{"compound": "cubic Ba₂MnTeO₆", "space_group": "Fm3̄m", "system": "-0.75% biaxial strain in the (001) plane", "method": "HSE06", "remark": "not the ground state", "largest spin moment on one atom [μB]": 4.417, "energy relative to the unstrained cell [meV/atom]": 0.971, "mean in-plane stress, positive in tension [GPa]": -1.515, "observed": "unstrained Ba2MnTeO6 (Fm-3m): ordered moment 4.34 μB (for Mn, 2.1 K, neutron powder diffraction)"}
{"compound": "tetragonal NaLiHgSiSe₄", "space_group": "I4̄", "method": "HSE06", "formation energy [eV/atom]": -0.79}